DFT results

Within DFT (PBEsol), BaFe2Se3 [Cmcm] is found to have a mean atomic volume of 21.6 A^3/atom. As measured, BaFe2Se3 (Pnma) has a volume of 25.21 Å³/atom (300 K, diffraction).
Within PBE+D3(BJ), triclinic TaYBr<sub>2</sub>Cl<sub>6</sub> [#1] is found to have an average electron effective mass of 2.23 m0.
monoclinic magnesium cobalt tin sulfide (MgCo<sub>2</sub>Sn<sub>2</sub>S<sub>2</sub>) [#12] (-3% biaxial strain in the (001) plane) was studied in DFT (PBE), where its magnetic moment equals 0.00 Bohr magnetons per atom.
Within GLLB-SC, rutile HfO2 [P42/mnm] (+1% uniaxial strain along [110]) is found to have an average electron effective mass of 0.84 m0.
Within PBE+U, hexagonal lutetium gadolinium silicide (Lu<sub>3</sub>Gd<sub>2</sub>Si<sub>3</sub>) [#193] is found to have a magnetic moment of 1.86 Bohr magnetons per atom.
Within rev-vdW-DF2, trigonal ordered ZrMoSe<sub>1.5</sub>Te<sub>2.5</sub> [#156] is found to have a calculated energy gap of 0.00 eV.
Within DFT-LDA, layered MnLi<sub>2</sub>O<sub>3</sub> (at 12 GPa) is found to have a highest spin magnetic moment among all atomic sites of 2.464 μ_B. As measured, MnLi2O3 (C2/m) at ambient pressure has an ordered moment of 2.345 μB (for Mn, 6 K, neutron powder diffraction).
monoclinic cobalt zinc oxide (CoZnO<sub>2</sub>) [#8] (-3% biaxial strain in the (001) plane, other dimensions held) was studied in BLYP, where its DOS near E<sub>F</sub> (about ±0.4 eV) equals 0.381 states/eV per atom, its spin polarization P close to the Fermi level equals -93.00 %, its highest spin magnetic moment among all atomic sites equals 2.549 μ_B, its E(ε) − E(0) equals 20.36 meV per atom and its average in-plane stress (σ<sub>xx</sub> + σ<sub>yy</sub>)/2 (tensile > 0) equals -9.142 GPa.
Within revPBE, HfZr2Ti2N5 [I4/mmm] (-2.4% biaxial strain in the (110) plane) is found to have a DOS near E<sub>F</sub> (about ±0.2 eV) of 0.395 states/eV per atom.
orthorhombic Mn-Pd-Pt-Ni compound MnPdPtNi [#47] was studied in DFT (PBE), where its magnetic moment equals 1.20 Bohr magnetons per atom.
Within DFT (PBEsol), Zr4CSb4 [I4/mmm] is found to have a calculated density of 5.335 g/cm³, a mean NN distance of 2.635 Å, a length of lattice vector a of 4.555 Å, a lattice parameter c of 25.92 Å and a mean first-shell distance at the Sb site of 2.918 Å.
Within DFT (PBEsol), monoclinic ordered Mg<sub>0.5</sub>Zn<sub>0.5</sub>SnO<sub>3</sub> [#8] is found to have a calculated smallest valence-to-conduction band gap at the same k-point of 1.626 eV.
Within DFT (PBEsol), 21R-SiC (-0.75% uniaxial strain along [1-100]) is found to have a mean ε<sub>trans</sub> of 0.117 %.
orthorhombic platinum copper silicide (Pt<sub>3</sub>Cu<sub>3</sub>Si<sub>2</sub>) [#47] was studied in DFT (PBE), where its E<sub>form</sub> equals -0.28 eV per atom.
Within DFT (PBEsol), BiSb [Fm-3m] (remark: doubtful) is found to have a DOS near E<sub>F</sub> (about ±0.2 eV) of 0.167 states/eV per atom.
CoNi3Si4 [Pm] was studied in vdW-DF-cx, where its DOS near E<sub>F</sub> (about ±0.2 eV) equals 0.290 states/eV per atom.
Within PET-MAD-S 1.6 (machine-learned potential), tetragonal sodium silver bismuth antimonide (Na<sub>2</sub>AgBiSb<sub>2</sub>) [#115] (remark: doubtful: it relaxed to a cell whose proportions differ from the given one's by over 8%) is found to have an elastic constant C<sub>44</sub> of 6.27 GPa, a ν<sub>H</sub> of 0.415, a speed of sound (longitudinal, polycrystalline) of 2.280 km/s, a transverse sound velocity v<sub>t</sub> of the polycrystalline aggregate of 0.871 km/s and a Θ<sub>D</sub> (elastic) of 95.10 K.
orthorhombic Pd-Au-In-Sn compound Pd<sub>2</sub>Au<sub>2</sub>In<sub>3</sub>Sn [#38] (+1.2% uniaxial strain along [001]) was studied in DFT-LDA, where its mean atomic volume equals 18.9 A^3/atom.
Within r2SCAN+rVV10, monoclinic titanium platinum selenide (TiPtSe<sub>4</sub>) [#10] (remark: doubtful) is found to have a DOS near E<sub>F</sub> (about ±0.2 eV) of 0.147 states/eV per atom.
hexagonal Si<sub>2</sub>GeC [#186] (+1.5% biaxial strain in the (0001) plane) was studied in r2SCAN+SOC (remark: doubtful: it includes the strain energy of another functional's geometry), where its E(ε) − E(0) equals 7.351 meV per atom.
Within revPBE+D3(BJ), rhombohedral Sr<sub>2</sub>BN<sub>2</sub>Br [#166] (-3% biaxial strain in the (0001) plane) is found to have a mean atomic volume of 20.6 A^3/atom.
rhombohedral ordered AlP<sub>0.2</sub>As<sub>0.8</sub> [#160] was studied in r2SCAN meta-GGA, where its calculated density equals 3.456 g/cm³, its mean NN distance equals 2.429 Å, its length of lattice vector a equals 3.984 Å, its lattice parameter c equals 48.81 Å and its average distance from the Al site to its 4 nearest neighbors equals 2.440 Å.
Within DFT-LDA, monoclinic ruthenium nickel silicide (RuNiSi<sub>2</sub>) [#4] (-0.8% biaxial strain in the (100) plane) is found to have a length of lattice vector a of 4.573 Å, a unit cell dimension b of 4.543 Å, a lattice parameter c of 4.502 Å, a calculated density of 7.668 g/cm³, a mean NN distance of 2.349 Å and a shortest Si–X distance (X in the first shell) of 2.328 Å.
Within DFT (PBE), tetragonal Li-Pb-Sn compound Li<sub>2</sub>PbSn [#123] (+1.5% uniaxial strain along [110]) is found to have a calculated energy gap of 0.00 eV.